Calculations on orthorhombic intermetallic FeCoPtNi (Pmmm) ((001) in-plane biaxial strain of -1.6%) with SCAN yield a net magnetic moment of 1.5 μB/atom. When unstrained FeCoPtNi (alloy, Fm-3m) is measured, the saturation moment per atom is 1.452 μB (50 K, isothermal magnetization).

Calculations on Fe2Co4PbSi (R-3m) with PBE (remark: doubtful) yield a density of states within about 0.2 eV of the Fermi level of 0.630 states/eV per atom and a spin polarisation near the Fermi level of -25.63 %.